r2SCAN meta-GGA predicts that Zr2Pd2GaSb (R3m) has a volume of 20.5 Å³/atom. r2SCAN meta-GGA gives Au1 Cs2 Cu1 H6 (I4/mmm, tetragonal) a volume of 17.9 Å³/atom. r2SCAN meta-GGA predicts that Y2Pt3Si (P21/m) has a volume of 19.2 Å³/atom. r2SCAN meta-GGA predicts that F6 La1 Tl1 (C2/m, monoclinic) has a volume of 13.0 Å³/atom. r2SCAN meta-GGA predicts that Al16 Hf6 Ir7 (Fm-3m, cubic) has a volume of 15.8 Å³/atom. r2SCAN meta-GGA predicts that LiWO2 (F-43m) has a volume of 9.2 Å³/atom. r2SCAN meta-GGA predicts that Na1 Sc1 Se2 (Cmmm, orthorhombic) has a volume of 22.7 Å³/atom. r2SCAN meta-GGA gives Ga2Ge2Se (I41/amd) a volume of 23.7 Å³/atom. HSE06 hybrid DFT gives Li6NBr3 (Fm-3m) a volume of 17.9 Å³/atom. When it is measured, the volume is 17.59 Å³/atom (diffraction). r2SCAN meta-GGA predicts that Ga2 Li1 Pt4 (P42/mnm, tetragonal) has a volume of 16.7 Å³/atom. rev-vdW-DF2 predicts that As2 S2 Se1 (C2/c, monoclinic) has a volume of 24.5 Å³/atom. DFT (PBE) gives Cl3 Mo1 S2 (Immm, orthorhombic) a volume of 25.5 Å³/atom. r2SCAN+rVV10 gives elpasolite Cs2NaNpCl6 a volume of 31.7 Å³/atom. DFT (PBE) predicts that Bi1 Cl6 Tl3 (P42/mmc, tetragonal) has a volume of 33.7 Å³/atom. r2SCAN meta-GGA predicts that LiMn3O6 (Immm) has a volume of 9.1 Å³/atom. DFT (PBE) predicts that pyrite-type PbO2 has a volume of 13.5 Å³/atom. As measured, PbO2 (P42/mnm) has a volume of 13.87 Å³/atom (diffraction). DFT (PBEsol) gives Ge1 Mn1 Ni1 (F-43m, cubic) a volume of 13.8 Å³/atom. r2SCAN meta-GGA predicts that Mn1 Pt1 (Imma, orthorhombic) has a volume of 14.7 Å³/atom. Measurements on Mn1 Pt1 (P4/mmm) find a volume of 13.79 Å³/atom (diffraction). r2SCAN meta-GGA gives Al1 Li1 Te2 (P41212, tetragonal) a volume of 31.3 Å³/atom. r2SCAN meta-GGA gives L12 ScIr3 a volume of 15.0 Å³/atom. r2SCAN meta-GGA predicts that O2 V1 (Pnma, orthorhombic) has a volume of 10.9 Å³/atom. In the lab, O2 V1 (P21/c) shows a volume of 9.79 Å³/atom (diffraction). r2SCAN+rVV10 gives H3 Sc1 Te3 Y2 (P-6m2, hexagonal) a volume of 18.4 Å³/atom. r2SCAN meta-GGA predicts that Cu2 K4 Sb3 Te8 (R3m, rhombohedral) has a volume of 33.1 Å³/atom. r2SCAN meta-GGA gives W9O25Cl4 (Pc) a volume of 15.7 Å³/atom.